crystal & symmetry & case & method & remark & result & experiment \\
\hline
NiCu$_2$Zn & Fm$\bar{3}$m, no. 225 & - & HISS & - & volume 11.8 Å³/atom & NiCu2Zn (P4/mmm): volume 12.01 Å³/atom (diffraction) \\
CdGaAlSSe3 & P1 & +2% biaxial strain in the (001) plane & SevenNet-0 (machine-learned potential) & without LO-TO splitting & highest-frequency Γ mode without LO–TO splitting 379 cm-1 & - \\
LiGaSSe & I2$_1$2$_1$2$_1$, no. 24 & biaxial ε$_∥$ = -3%, (010) plane & DFT-HSE06 & - & calculated smallest direct gap 3.723 eV; strain energy 8.715 meV/atom; mean biaxial stress (tension positive) -2.228 GPa & - \\
Ta$_2$Si & P$\bar{3}$m1, no. 164 & - & DFT-PBEsol & - & DOS near E$_F$ (about ±0.2 eV) 0.425 states/eV per atom; average band velocity magnitude at E$_F$ 5.003 10⁵ m/s & - \\
YNbO$_4$ & I4$_1$/amd, no. 141 & - & optPBE-vdW & - & harmonic average of the effective mass of holes over crystal directions 2.114 m_0; total energy with respect to the I41/a structure 95.97 meV/atom & - \\
CaPt2Ge2 & I4/mmm & - & DFT-r2SCAN & - & ρλ along the c-axis 13.47 10⁻¹⁶ Ω m² & - \\
InGa$_2$AlAs$_4$ & Pmm2, no. 25 & under biaxial strain of +2.4% in the (100) plane, other dimensions fixed & DFT-PBEsol & - & strain energy 13.15 meV/atom; mean biaxial stress (tension positive) 3.464 GPa & - \\
TiNbNi2Zn2 & P-3m1 & - & DFT-r2SCAN & - & calculated band gap E$_g$ 0.00 eV & - \\